formula	space group	case	method	result	expt.
LuAu2	I4/mmm	-	PBEsol	mass density 16.33 g/cm3; average nearest-neighbor distance 2.931 Å; lattice parameter along the a axis 3.617 Å; unit-cell parameter c 8.843 Å; avg. NN distance at the Lu site (10 neighbors) 2.949 Å	a = 3.623, c = 8.875 Å (MoSi2 type)
K8SSe3	Pm-3m, #221	-	PBEsol	bulk modulus K 19 GPa	-
K2S	Fm-3m	-	LDA	calculated energy band gap 2.31 eV	-
As2BGa	R3m, #160	-1.5% strain applied along the [0001] axis	PBEsol	mean transverse normal strain 0.329 %	-
stishovite (O2Si)	P42/mnm, #136	-	B3LYP	calculated minimum vertical band gap 7.960 eV	optical gap 8.75 eV (single crystal, 290 K, optical absorption threshold)
GaInN2	I-42d, #122	-	LDA	harmonic mean of the directional hole effective masses 0.230 m₀	-
InLi	Pm-3m, #221	in the unit cell of LiAg	PBEsol	calculated energy band gap 0.00 eV	-
HfN4NbZr2	I-4m2, #119	-	PBEsol	elastic stiffness c33 634.5 GPa; elastic stiffness c44 116.5 GPa; ν_VRH 0.263; vL (polycrystal) 7.355 km s⁻¹; speed of sound (shear waves, polycrystal) 4.173 km s⁻¹; θD from elastic constants 614.5 K	-
AlN2Sc	P-4m2, #115	+1% equibiaxial strain in (001)	PBE	atomic volume 12.7 Å³ per atom	-
beta-brass (CuZn)	Pm-3m	+1% biaxial strain in the (111) plane	PBEsol	atomic volume 12.5 Å³ per atom	unstrained CuZn (Pm-3m): volume 12.77 Å³/atom (diffraction)
Pt	-	+3.6% [110]/[001] shear strain	PBEsol	room-temperature resistivity 8.0 μΩ cm	unstrained Pt (Fm-3m): resistivity 10.6 μΩ cm (wire)
Al2C2Sn	P-3m1, #164	-	PBEsol	calculated energy band gap 0.00 eV	-
SrIr2	Fd-3m	-	PBE	atomic volume 19.4 Å³ per atom	-
rutile O2Sn	-	at a pressure of 6 GPa	PBEsol	harmonic mean of the directional hole effective masses 1.378 m₀; modulus of rigidity (Hill average) 82.47 GPa; Young's modulus (Voigt–Reuss–Hill average) 220.0 GPa; elastic stiffness c11 248.0 GPa; elastic stiffness c12 206.4 GPa	O2Sn (P42/mnm) at ambient pressure: shear modulus 101.8 GPa (single crystal, average of measured elastic constants), Young's modulus 262 GPa (single crystal, Voigt-Reuss-Hill average of ultrasonic elastic constants), C11 261.7 GPa (single crystal); O2Sn (cassiterite (rutile structure), P42/mnm) at ambient pressure: C12 177.2 GPa (298 K)
Ga3InP4	P-4m2, #115	-	PET-OMAD-S (machine-learned potential)	modulus of rigidity (Hill average) 38.36 GPa; Young's modulus (Voigt–Reuss–Hill average) 98.14 GPa; elastic stiffness c11 133.4 GPa; elastic stiffness c12 30.98 GPa; elastic stiffness c13 57.11 GPa; elastic stiffness c33 109.5 GPa	-
AlN	-	at a pressure of 15 GPa	PET-OMAD-S (machine-learned potential)	elastic stiffness c44 103.0 GPa; ν_VRH 0.304; vL (polycrystal) 10.84 km s⁻¹; speed of sound (shear waves, polycrystal) 5.754 km s⁻¹; θD from elastic constants 895.0 K	AlN (P63mc) at ambient pressure: C44 118 GPa, longitudinal speed of sound 10.72 km/s (ceramic, hot pressed, 2 um grains, 1% voids), Debye temperature 950 K; AlN (hexagonal, P63mc) at ambient pressure: Poisson's ratio 0.25 (ceramic); AlN (wurtzite, P63mc) at ambient pressure: transverse speed of sound 6333 m/s, or 6.333 km/s